DFT results

Calculations on the NaCuBrI (11-20) surface (P3m1) (4.3 Å thick film) with DFT-PBEsol yield a specific surface energy of 0.13 J m-2.
With OFR2, we obtain for Sc_{Hf} (q = 0) in MgSc2HfO6 (R3) (calculated in a cell of 40 atoms) a net magnetic moment of the simulation cell (spin only) of 0.999 μ_B and a largest local spin magnetic moment μ_spin of 0.126 μ_B.
With WC, we obtain for Co2MgSi (Immm) a near-Fermi-level density of states (DOS, window half-width ≈ 0.4 eV) of 0.546 states/eV per atom.
With DFT-HSE06, we obtain for the ScWN3 (010) surface (P21/m) (5.2 Å thick film) an ionization energy of 4.82 eV.
Calculations on CaMgGa3 (I-4m2) with DFT-HSE06 yield a calculated band gap of 0.00 eV.
Calculations on Ag_{Mg} in Mg2In3MnS8 (R-3m) (site fraction 1/4) with r2SCAN+rVV10 yield a near-Fermi-level density of states (DOS, window half-width ≈ 0.4 eV) of 0.135 states/eV per atom, a spin polarization P close to the Fermi level of 76.13 %, a net magnetic moment of the simulation cell (spin only) of 7 μ_B and a largest local spin magnetic moment μ_spin of 3.876 μ_B.
With B3LYP, we obtain for beta-OsP4 a calculated band gap of 2.50 eV. Experimentally, it has a band gap of 0.6 eV (h, triclinic, powder, 450 to 500 K, thermal gap, twice the resistivity activation energy, resistivity vs temperature).
Calculations on a neutral N vacancy (site 6 of 8) in YSc6InN8 (R3m) (48-atom cell, from the pure elements) with DFT-r2SCAN yield an E_f of 2.18 eV.
Calculations on P_{Se} (site 4 of 7) in ordered Hf0.4Zr0.6Se1.4Te0.6 (P1) (site fraction 1/14) with rVV10 yield a substitution energy of 1.32 eV.
With SOGGA, we obtain for the MnFe2Ni3 (100) surface (C2/m) (11.1 Å thick film) a near-Fermi-level density of states (DOS, window half-width ≈ 0.2 eV) of 1.205 states/eV per atom, a spin polarization P close to the Fermi level of -58.09 % and a largest local spin magnetic moment μ_spin of 3.209 μ_B.
With DFT-r2SCAN, we obtain for the (110) surface of Pd2AuBi (Fm-3m) (4.6 Å film) a workfunction of 4.45 eV.
Calculations on Fe substituting for Rh (4-fold site) in YRh6Si4 (P-6m2) (1 in 18) with SevenNet-l3i5 (machine-learned potential) yield a substitution energy of 0.99 eV.
With DFT-HSE06, we obtain for V_{Y} (q = 0) in a sheet of YFBr2 (calculated in a cell of 36 atoms) an ionization energy of 6.97 eV.
With DFT-PBEsol, we obtain for the LiVSi2O6 pyroxene (001) surface (4.9 Å thick film) a conduction band minimum below the vacuum level of 4.67 eV.
With DFT-r2SCAN, we obtain for Cd_{In} in Y2IrIn (P4/mmm) (site fraction 1/8) a length of lattice vector a of 3.442 angstrom, a lattice constant c of 7.868 angstrom, an average distance from the impurity site to the 14 nearest atoms of 3.433 angstrom and a ΔV_atom/V_atom of -0.280 %.
Calculations on Co_{Fe} (site 2 of 2) in UFe8Al4 (I4/mmm) (6.25% Co substitution) with DFT-PBEsol (remark: doubtful: differences from other cells or methods may come from unequal k-meshes, smearings or other settings) yield a net magnetic moment of the simulation cell (spin only) of 20.05 μ_B.
With AM05, we obtain for Pt3In (C2/m) a near-Fermi-level density of states (DOS, window half-width ≈ 0.4 eV) of 0.628 states/eV per atom.
With DFT-r2SCAN, we obtain for MgTiRhPt (P-42m) an E_f of -0.85 eV/atom.
With DFT-r2SCAN, we obtain for AgZn4 (I4/mmm) an average volume per atom of 14.8 Å³/atom.
Calculations on TiCu5 (F-43m) with DFT-PBEsol yield an isotropic Poisson ratio (VRH) of 0.311, a v_L (polycrystal) of 5.569 km s⁻¹, a polycrystalline shear wave velocity of 2.915 km s⁻¹ and a Debye temperature Θ_D from the average sound velocity of 420.1 K.
Calculations on Mo_{Bi} (site 1 of 2) in monoclinic BaBiO3 (C2/m) (site fraction 1/6) with DFT-HSE06 yield a near-Fermi-level density of states (DOS, window half-width ≈ 0.4 eV) of 0.085 states/eV per atom.
Calculations on P substituting for C (site 1 of 2) in C (R-3m) (1 in 64) with r2SCAN+rVV10 yield a length of lattice vector a of 2.465 angstrom, a lattice constant c of 21.20 angstrom, an average distance from the impurity site to the 3 nearest atoms of 1.714 angstrom and a ΔV_atom/V_atom of 4.253 %.
Calculations on a (001)-oriented slab of Au5Zn2Ga2 (ca. 10 Å thick, in the ordered crystal's own setting, outermost Au sites occupied by Ag) with DFT-r2SCAN yield a calculated band gap of 0.00 eV.
Calculations on V_{Ni} (q = 0) in Ni3Ga7 (Im-3m) (40-site supercell, μ_Ga at the Ga-rich limit) with r2SCAN+rVV10 yield an E_f of 0.49 eV.
Calculations on CoPdNi2 (P3m1) with MACE-MPA-0 (machine-learned potential) yield a bulk modulus of 194 GPa.
With rVV10, we obtain for a sheet of SiP (R-3m) (2 layers) a conduction band minimum below the vacuum level of 4.30 eV.
With DFT-r2SCAN, we obtain for the V2Au3 (110) surface (P4/nmm) (4.6 Å thick film) (remark: not the ground state; doubtful: the cells may be in different spin or electronic states, so their differences needn't come from the stated change) a net magnetization of 0.75 μB per atom.
Calculations on a freestanding sheet of Bi2Se2Te (R3m) (number of layers: 3) with r2SCAN+rVV10 yield a calculated band gap of 0.25 eV. As measured, bulk Bi2Se2Te (alloy, R-3m) has a band gap of 0.25 eV (ARPES at 10-80 K).
With SCAN+rVV10, we obtain for ordered Hf0.8Zr0.2Fe (P4/mmm) a calculated band gap of 0.00 eV.
Calculations on Sb_{Se} (next to 3 Mo) in NbMo3S4Se4 (Pmm2) (site fraction 1/8) with HSE06+D3(BJ) yield a near-Fermi-level density of states (DOS, window half-width ≈ 0.4 eV) of 0.369 states/eV per atom.
With HSE03+SOC, we obtain for the LaY4Al5 (110) surface (P4/mmm) (10.2 Å thick film) (remark: doubtful: it includes the strain energy of another functional's geometry) a specific surface energy of 1.07 J m-2.
Calculations on Pd3Cu13 (Amm2) with r2SCAN+rVV10 yield a near-Fermi-level density of states (DOS, window half-width ≈ 0.4 eV) of 0.290 states/eV per atom.